PBE predicts that NaLuS2 (sodium lutetium sulfide) (R-3m) (remark: without LO-TO splitting) has a highest optical phonon frequency at Γ of 278 1/cm. PBEsol predicts that an ultrathin sheet of Sb2SeTe2 (+1.5% biaxial strain in its plane) (remark: without LO-TO splitting) has a highest optical phonon frequency at Γ of 179 1/cm. r2SCAN predicts that InAlAsP (P3m1) (remark: without LO-TO splitting) has a highest optical phonon frequency at Γ of 413 1/cm. PET-OMAD-S (machine-learned potential) gives Ge4C (C2/m) (remark: without LO-TO splitting) a highest optical phonon frequency at Γ of 641 1/cm. PBE gives Li3Ge (Fm-3m) (remark: without LO-TO splitting) a highest optical phonon frequency at Γ of 389 1/cm. PBE gives Mg3ZnN (Pm-3m) (remark: without LO-TO splitting) a highest optical phonon frequency at Γ of 484 1/cm. Experimentally, unstrained GeTe (rhombohedral ferroelectric, R3m) has a highest zone-centre phonon of 127 cm⁻¹ (Raman scattering). RPBE predicts that rhombohedral germanium telluride (+2.4% uniaxial strain along [0001]) (remark: without LO-TO splitting) has a highest optical phonon frequency at Γ of 155 1/cm. PBE+D3(BJ) predicts that CuPt-ordered GaAlAs2 (R3m) (remark: without LO-TO splitting) has a highest optical phonon frequency at Γ of 364 1/cm. MACE-MPA-0 (machine-learned potential) gives Bi3InO4Se2 (Amm2) (remark: without LO-TO splitting) a highest optical phonon frequency at Γ of 484 1/cm. vdW-DF-C09 gives Mg3Bi2 (P-3m1) (on the lattice of Mg3Sb2) (remark: without LO-TO splitting) a highest optical phonon frequency at Γ of 256 1/cm. r2SCAN predicts that ordered Mg0.5Hg0.5Te (R3m) (remark: without LO-TO splitting) has a highest optical phonon frequency at Γ of 243 1/cm. Experiment gives unstrained LaAlSi (body-centered tetragonal, LaPtGe-type, I41md) a highest zone-centre phonon of 422 cm⁻¹ (single crystal, 300 K, polarized Raman spectroscopy). PBEsol+D3(BJ) gives LaAlSi (I4_1md) (+2% biaxial strain in the (001) plane) (remark: without LO-TO splitting) a highest optical phonon frequency at Γ of 446 1/cm. PBEsol predicts that SrB6 (strontium hexaboride) (Pm-3m) (-0.8% uniaxial strain along [110]) (remark: without LO-TO splitting) has a highest optical phonon frequency at Γ of 1232 1/cm. GFN1-xTB (tight binding) gives SnGeSi6 (R3m) (at 3 GPa) (remark: without LO-TO splitting) a highest optical phonon frequency at Γ of 483 1/cm. MACE-MPA-0 (machine-learned potential) gives ordered Si0.5Ge0.25Sn0.25 (P-4m2) (-3% uniaxial strain along [001]) (remark: without LO-TO splitting) a highest optical phonon frequency at Γ of 318 1/cm. EAM (force field) predicts that Fe2Pt3Co3 (P4mm) (remark: without LO-TO splitting) has a highest optical phonon frequency at Γ of 284 1/cm. RPBE gives C3Si (P-4m2) (+2% biaxial strain in the (001) plane) (remark: without LO-TO splitting) a highest optical phonon frequency at Γ of 1004 1/cm. MACE-MPA-0 (machine-learned potential) predicts that ordered Mg0.5Zn0.5O (R-3m) (+2.4% biaxial strain in the (0001) plane) (remark: without LO-TO splitting) has a highest optical phonon frequency at Γ of 492 1/cm. PBEsol gives ZnBi2GeO6 (R3) (remark: without LO-TO splitting) a highest optical phonon frequency at Γ of 650 1/cm. MACE-MPA-0 (machine-learned potential) gives KHgAs3O6 (R3) (remark: without LO-TO splitting) a highest optical phonon frequency at Γ of 764 1/cm. In the lab, CdTe (F-43m) shows a highest zone-centre phonon of 141 cm⁻¹ (Raman scattering). PET-MAD-S 1.6 (machine-learned potential) gives CdTe (cadmium telluride) (remark: without LO-TO splitting) a highest optical phonon frequency at Γ of 131 1/cm. MACE-MPA-0 (machine-learned potential) gives Sr3Ru2SnO9 (Cmmm) (remark: without LO-TO splitting) a highest optical phonon frequency at Γ of 745 1/cm. CHGNet 0.3.0 (machine-learned potential) predicts that B2 iron monoaluminide (+1.2% biaxial strain in the (001) plane) (remark: without LO-TO splitting) has a highest optical phonon frequency at Γ of 250 1/cm. SevenNet-0 (machine-learned potential) gives LuNbO4 (lutetium niobate) (P-4m2) (remark: without LO-TO splitting) a highest optical phonon frequency at Γ of 634 1/cm.